First-principles data

formula & space group & case & theory & volume [Å³/atom] & expt. \\
\hline
orthorhombic Cu3TaAs2I2 & No. 35 & at 1.5 GPa & GGA-PBEsol & 23.1 & - \\
monoclinic Zn2SSe & No. 8 & - & GGA-PBE & 21.7 & - \\
1T-HfSe2 & P-3m1 & -3% biaxial strain in the (0001) plane & PET-OMat-S+D3(BJ) (machine-learned potential) & 23.2 & - \\
α-Ga2O3 & R-3c & - & GFN1-xTB (tight binding) & 10.4 & Ga2O3 (C2/m): volume 10.44 Å³/atom (273 K, diffraction) \\
monoclinic ZnAl2P2I2 & No. 5 & - & MACE-MPA-0 (machine-learned potential) & 29.6 & - \\
rhombohedral AuAg2CuIn & No. 160 & at 4 GPa & r2SCAN meta-GGA & 16.9 & - \\
rhombohedral TiCrC2 & No. 166 & - & PET-MAD-S 1.6 (machine-learned potential) & 9.1 & - \\
hcp rhenium & No. 194 & - & GGA-PBE & 15.0 & volume 14.71 Å³/atom (diffraction) \\
Sr2TiSnO6 & P4mm & - & DFT-LDA & 12.3 & - \\
tetragonal Pt8Ga2Te & No. 123 & - & GGA-PBEsol & 16.0 & - \\
orthorhombic perovskite potassium niobate & - & initial symmetry Pm & GGA-PBEsol & 12.8 & volume 12.94 Å³/atom (diffraction) \\
trigonal GeSb4Se4 & No. 164 & - & rev-vdW-DF2 & 27.0 & - \\
rhombohedral GaBNP & No. 160 & - & PBE+D3 & 12.1 & - \\
orthorhombic HfZr2VO8 & No. 25 & - & PET-OMat-S (machine-learned potential) & 11.0 & - \\
trigonal K2PdC2 & No. 164 & ε_biax = -2.25% in the (10-10) plane & PET-OMAD-S (machine-learned potential) & 22.9 & - \\
orthorhombic CuHgSBr & No. 51 & - & GGA-PBE & 25.2 & volume 23.77 Å³/atom (diffraction) \\